C$_{4}$H$_{6}$O (C2/c) | LDA | volume: 7 Å³ per atom [observed: volume 9.19 Å³/atom (200 K, diffraction)]